First-principles data

Ga2SSe2 (I41md) by SevenNet-l3i5 (machine-learned potential) → ΔEf -0.58 eV per atom
tungsten molybdenum nitride WMoN2 (Amm2) by optB86b-vdW (remark: doubtful: it includes the strain energy of another functional's geometry) → ΔEf -0.43 eV per atom
intermetallic MnFe2Co (I4/mmm) by OFR2 → density of electronic states g(E) within roughly 0.2 eV on either side of the Fermi level 1.211 states/eV per atom, mean Fermi velocity ⟨vF⟩ 2.896 10⁵ m/s, spin polarisation in the vicinity of the Fermi level 9.36 %, largest local magnetic moment (spin contribution) 1.738 Bohr magnetons
AlZnCu4TiSc (P4/mmm) by PET-OMAD-S (machine-learned potential) → volume per atom 13.6 A^3/atom
Ga3In2BP6 (Pmm2), using the In2Ga3BAs6 cell parameters by r²SCAN+SOC → calculated Eg 0.67 eV
Ca2O2BrCl (C2/m) by r²SCAN+D4 (remark: doubtful: it includes the strain energy of another functional's geometry) → ΔEf -2.40 eV per atom
YLaRbKS4 (P2/m) by r2SCAN → volume per atom 28.5 A^3/atom
intermetallic MgAu2Al (P4/mmm) by MACE-MPA-0 (machine-learned potential) (remark: without LO-TO splitting) → maximum zone-center phonon frequency (no LO-TO splitting) 248 cm^-1
Y2CBr2 (R-3m) by LDA → ΔEf -1.58 eV per atom
intermetallic Mg3AgGa2Al3 (P-62m) by SevenNet-0 (machine-learned potential) → modulus of rigidity (Hill average) 11.57 GPa, Young's modulus (Voigt–Reuss–Hill average) 32.64 GPa, elastic stiffness coefficient c11 79.53 GPa, elastic stiffness coefficient c12 50.59 GPa, elastic stiffness coefficient c13 53.37 GPa, elastic stiffness coefficient c33 72.76 GPa
intermetallic Hf4PtAg (P4/mmm) by HISS → volume per atom 20.1 A^3/atom
ScRhPtAu (Pmmm) by PBEsol → B0 198 GPa
rubidium lithium tungsten oxide RbLiWO4 (I-4), -3.6% axial strain in the [001] direction by LDA (remark: without LO-TO splitting) → maximum zone-center phonon frequency (no LO-TO splitting) 958 cm^-1
copper tin silicide Cu8SnSi (P4/m) by HSE06 → ΔEf -0.03 eV per atom
CrCu3Te3Se (R3m) by MACE-MPA-0 (machine-learned potential) → modulus of rigidity (Hill average) 14.03 GPa, Young's modulus (Voigt–Reuss–Hill average) 35.23 GPa, maximum zone-centre vibrational frequency of the computational cell 292.1 cm^-1, enthalpy of mixing ΔH_mix from the P-43m end members CrCu3Se4 and CrCu3Te4 -3.95 meV per atom, νH 0.255, longitudinal wave velocity of the polycrystalline aggregate 2.750 km/s
Sc2TeS (P63/mmc) by HSE06 → B0 89 GPa
cadmium mercury zinc telluride Cd2Hg2ZnTe5 (Cm) by LDA → calculated Eg 0.19 eV
intermetallic ScRhZn2 (I4/mmm), using the ScRhCu2 cell parameters by MS2 → density of electronic states g(E) within roughly 0.2 eV on either side of the Fermi level 0.259 states/eV per atom, mean Fermi velocity ⟨vF⟩ 7.862 10⁵ m/s
intermetallic Ti3Mo2Rh (P4/mmm) by HSEsol+SOC → density of electronic states g(E) within roughly 0.2 eV on either side of the Fermi level 0.846 states/eV per atom
Sn2Ge2SSe2Te (Pmm2) by PET-MAD-S 1.6 (machine-learned potential) (remark: without LO-TO splitting) → maximum zone-center phonon frequency (no LO-TO splitting) 212 cm^-1
MgTe (F-43m), +0.8% uniaxial strain along [001] by r2SCAN → calculated Eg^dir 3.082 eV [measured: unstrained MgTe (F-43m): band gap 3.6 eV]
intermetallic Ta2Mn2Ir3Rh (Fmmm) by PBEsol+DMFT → largest long-lived d-shell local moment in the paramagnetic state 2.207 Bohr magnetons, max. instantaneous d moment 2.790 Bohr magnetons
silica (SiO2) (Ibam), uniaxially strained by -3.6% along [100], zero transverse strain by r²SCAN+D4 → average high-frequency dielectric constant 2.396, mean long-wavelength refractive index 1.548 [measured: unstrained SiO2 (amorphous): electronic permittivity 2.15 (high-frequency dielectric constant); unstrained SiO2 (quartz, P3121): refractive index 1.553 (at 589.3 nm, 293 K)]
La2ScSi2 (Immm) by r²SCAN+SOC → density of electronic states g(E) within roughly 0.2 eV on either side of the Fermi level 0.918 states/eV per atom
yttrium scandium indium nitride Y3Sc2In2N7 (R-3m) by r2SCAN (remark: without LO-TO splitting) → maximum zone-center phonon frequency (no LO-TO splitting) 611 cm^-1
BaPtSi3 (I4mm) by r2SCAN → resistivity ρ at 300 K 26.7 micro-ohm cm
GaCa2SbO6 (I4/m) by r2SCAN → maximum zone-centre vibrational frequency of the computational cell 797.8 cm^-1
intermetallic Zr2VW (R-3m) by SevenNet-l3i5 (machine-learned potential) → ΔEf 0.20 eV per atom
indium tin antimonide InSnSb (P3m1) by PBEsol → B0 42 GPa
rubidium zinc phosphide RbZnP (P4/nmm), using the KZnP cell parameters by r²SCAN0 → calculated Eg 1.71 eV
intermetallic Mn3Pt2 (P4/mmm), +1% axial strain in the [100] direction by r2SCAN (remark: not the ground state; doubtful) → strain energy 0.679 meV per atom, uniaxial normal stress (compression negative) 1.346 GPa
HfZr2NbN4 (P3m1) by PBEsol → B0 284 GPa